{"formula": "HfZrNbS6", "sg": "P3m1", "case": "+1.2% biaxial strain in the (0001) plane", "xc": "PBE+D3(BJ)", "volume [A^3/atom]": 20.9}
{"formula": "face-centered cubic Ir", "lab value": "volume 14.15 Å³/atom (diffraction)", "xc": "DFT (r2SCAN)", "volume [A^3/atom]": 14.2}
{"formula": "Hf2Ti2C3N", "sg": "R3m", "case": "pressurized to 6 GPa", "xc": "optB88-vdW", "volume [A^3/atom]": 10.9}
{"formula": "Mn2Co3Ni3", "sg": "Pmm2", "xc": "PET-OMat-S (machine-learned potential)", "volume [A^3/atom]": 11.1}
{"formula": "ScGa3C3", "sg": "P-6m2", "xc": "DFT (LDA)", "volume [A^3/atom]": 13.4}
{"formula": "ZrWMo", "sg": "Imma", "case": "(001)-plane biaxial strain: +1%", "xc": "MACE-MPA-0 (machine-learned potential)", "volume [A^3/atom]": 18.7}
{"formula": "Cd4Hg2S3Se3", "sg": "P3m1", "xc": "MACE-MPA-0 (machine-learned potential)", "volume [A^3/atom]": 28.5}
{"formula": "Sn7Si5", "sg": "P3m1", "case": "(0001)-plane biaxial strain: -3%", "xc": "DFT-PBEsol", "volume [A^3/atom]": 27.2}
{"formula": "ordered Ge0.5Si0.5S2", "sg": "I-4", "case": "+2.4% [110] uniaxial strain", "xc": "WC", "volume [A^3/atom]": 23.0}
{"formula": "ordered BiSbS1.5Te1.5", "sg": "Cm", "xc": "PET-OMat-S+D3(BJ) (machine-learned potential)", "volume [A^3/atom]": 29.1}
{"formula": "ordered Mg0.5Zn0.5O", "sg": "Pm", "case": "(010)-plane biaxial strain: -1%", "xc": "PET-OMat-S (machine-learned potential)", "volume [A^3/atom]": 12.2}
{"formula": "HfMoS2Te2", "sg": "P3m1", "case": "-0.8% biaxial strain in the (0001) plane", "xc": "rev-vdW-DF2", "volume [A^3/atom]": 23.1}
{"formula": "Hf2WSiO8", "sg": "I-4m2", "xc": "MACE-MPA-0 (machine-learned potential)", "volume [A^3/atom]": 12.1}
{"formula": "NiRu2", "sg": "Immm", "xc": "DFT (LDA)", "volume [A^3/atom]": 12.2}
{"formula": "ordered ZrTa0.5Nb0.5Si2", "sg": "P2/m", "xc": "DFT-PBEsol", "volume [A^3/atom]": 17.7}
{"formula": "scheelite HfGeO4", "case": "+0.75% [110] uniaxial strain", "lab value": "unstrained HfGeO4 (I41/a): volume 10.34 Å³/atom (diffraction)", "xc": "DFT (r2SCAN)", "volume [A^3/atom]": 10.4}
{"formula": "TlTe", "sg": "I4/mcm", "lab value": "volume 32.37 Å³/atom (diffraction)", "xc": "PET-OMAD-S (machine-learned potential)", "volume [A^3/atom]": 31.3}
{"formula": "ordered Ge0.4Si0.6", "sg": "R3m", "xc": "DFT (r2SCAN)", "volume [A^3/atom]": 21.1}
{"formula": "Li3Zr2Ir3B", "sg": "R3m", "case": "-0.75% [0001] uniaxial strain", "xc": "DFT-PBEsol", "volume [A^3/atom]": 13.7}
{"formula": "ordered In0.5Ga0.5As0.5Sb0.5", "sg": "P3m1", "xc": "DFT-PBEsol", "volume [A^3/atom]": 28.5}
{"formula": "K2CuBiI6", "sg": "Fm-3m", "xc": "DFT-PBEsol", "volume [A^3/atom]": 39.2}
{"formula": "α-cristobalite SiO2", "lab value": "volume 14.27 Å³/atom (diffraction)", "xc": "DFT (r2SCAN)", "volume [A^3/atom]": 14.3}
{"formula": "ordered Al0.5Ga0.5VSe4", "sg": "C2", "case": "(001)-plane biaxial strain: -1.5%", "xc": "DFT-PBEsol", "volume [A^3/atom]": 24.7}
{"formula": "rock-salt AgF", "case": "(110)-plane biaxial strain: -0.5%", "lab value": "unstrained AgF (Fm-3m): volume 14.89 Å³/atom (diffraction)", "xc": "DFT-PBEsol", "volume [A^3/atom]": 14.5}
{"formula": "CuPt-ordered In0.5Ga0.5Sb", "xc": "MACE-MPA-0+D3(BJ) (machine-learned potential)", "volume [A^3/atom]": 31.7}
{"formula": "NiZnGa2", "sg": "P-3m1", "case": "at 4 GPa", "xc": "AM05", "volume [A^3/atom]": 14.8}
{"formula": "L12 Pt3Ni", "sg": "Pm-3m", "xc": "SevenNet-0 (machine-learned potential)", "volume [A^3/atom]": 14.6}
{"formula": "YAlN2", "sg": "R-3m", "xc": "DFT (LDA)", "volume [A^3/atom]": 11.0}
{"formula": "AlGa2N3", "sg": "P3m1", "xc": "DFT (LDA)", "volume [A^3/atom]": 10.8}
{"formula": "NaLuO2", "sg": "I41/amd", "case": "(001)-plane biaxial strain: +0.75%", "xc": "PET-OMat-S (machine-learned potential)", "volume [A^3/atom]": 13.0}
{"formula": "cubic CeO2", "case": "(111)-plane biaxial strain: +2%", "lab value": "unstrained CeO2 (Fm-3m): volume 13.19 Å³/atom (295 K, diffraction)", "xc": "SevenNet-0 (machine-learned potential)", "volume [A^3/atom]": 13.8}
{"formula": "BiRuO3", "sg": "R3c", "case": "(0001)-plane biaxial strain: -3.6%", "xc": "PET-OMAD-S (machine-learned potential)", "volume [A^3/atom]": 11.6}